First-principles data

ottemannite S3Sn2, biaxially strained by -1% in the (001) plane; DD-RSH-CAM+SOC; computed smallest direct gap 1.454 eV
HfO8PbZr2 (I-42m), under 2.5 GPa pressure; HSE; computed smallest direct gap 3.692 eV
C (Fd-3m), +1.5% shear strain between [110] and [001]; DD-r²SCANH; computed smallest direct gap 6.916 eV [experiment: unstrained C (diamond, Fd-3m): smallest direct gap 7.02 eV (single crystal, 295 K, type IIb, optical)]
CaO4Zn3 (R3m); HSE; computed smallest direct gap 2.674 eV
LiNbO3-type LiO3Ta, under 15 GPa pressure; optPBE-vdW; computed smallest direct gap 4.114 eV [experiment: LiO3Ta (R3c) at ambient pressure: smallest direct gap 4.9 eV (298 K)]
BaRbSb (F-43m); r²SCAN; computed smallest direct gap 1.504 eV
PtS2Se4Zr2 (P3m1); rVV10 (remark: doubtful: the gap is so narrow that the bands may be crossed or inverted); computed smallest direct gap 0.705 eV
Br3ClF4Rb2Sc2 (I4mm), biaxially strained by -1.5% in the (001) plane; DD-RSH-CAM; computed smallest direct gap 7.850 eV
MgCd2S2Se (Imm2), at 1 GPa; HSE; computed smallest direct gap 2.446 eV
In2Mg2Se5 (P-3m1); HSEsol; computed smallest direct gap 1.395 eV
CsHO (Cmc21), (001) biaxial strain, ε∥ = +3%, ε⊥ = 0; GW (G0W0 from PBE); computed smallest direct gap 5.716 eV
N3ScW (P21/m), in the YWN3 lattice; B3PW91; computed smallest direct gap 2.743 eV
GaLiO4Zn2 (I-42m); r²SCAN; computed smallest direct gap 2.330 eV
InTe (R-3m); PBE0; computed smallest direct gap 1.434 eV [experiment: InTe (I4/mcm): band gap 0.22 eV (polycrystal, optical absorption)]
AlInSe3 (R32), in the InAlS3 lattice; HSE; computed smallest direct gap 2.343 eV
HfS3SeSn (Pm); HSE06+D3(BJ); computed smallest direct gap 1.507 eV
MgSnO3 (C2/m); evGW@r²SCAN; computed smallest direct gap 5.174 eV
RbScTe2 (R-3m), ε_[1-100] = +0.5%, uniaxial; LDA; computed smallest direct gap 1.166 eV
O2SSc2 (C2/c); PBE0; computed smallest direct gap 4.482 eV
wurtzite TeZn, biaxially strained by -1.2% in the (0001) plane; GLLB-SC; computed smallest direct gap 2.003 eV [experiment: TeZn (P63mc): band gap 2.3 eV (nanostructure, micro-photoluminescence of single nanowires at room temperature)]
Al2MgO6Sn (R3); PBE0-1/3; computed smallest direct gap 6.811 eV
ordered Sn0.5Ge0.5S0.5Se0.5 (R3m), under 0.5 GPa pressure; SCAN+rVV10; computed smallest direct gap 0.337 eV
K2PtS2 (Cmc21), under 2 GPa pressure; DD-r²SCANH; computed smallest direct gap 3.481 eV
Bi2NaO6Ta (R3), biaxially strained by +1.5% in the (10-10) plane; HSEsol; computed smallest direct gap 4.277 eV
AgBrCl3Ga (P1), ε_[100] = -1%, uniaxial; HISS; computed smallest direct gap 5.471 eV
CdO4Rb2Zr (I-4); DD-r²SCANH; computed smallest direct gap 6.187 eV
CuNPdSr2 (P4/mmm); HSE12 (remark: doubtful); computed smallest direct gap 0.983 eV
Cd3PbS4 (Cm), in the PbCd3Se4 lattice; r²SCANh; computed smallest direct gap 2.393 eV
AlBN2 (R3m), under 1.5 GPa pressure; SCAN0; computed smallest direct gap 6.515 eV
Br6Rb2Te (I4/m); evGW@r²SCAN; computed smallest direct gap 4.344 eV
GaAl2N3 (P3m1), -1% biaxial strain in the (0001) plane; GGA-PBEsol; computed smallest direct gap 2.985 eV [experiment: GaAl2N3 (alloy, P63mc): band gap 4.87 eV (film, optical transmittance and reflectance)]
AlB3N4 (P-4m2), ε_[110] = -1.5%, uniaxial; HSE; computed smallest direct gap 4.920 eV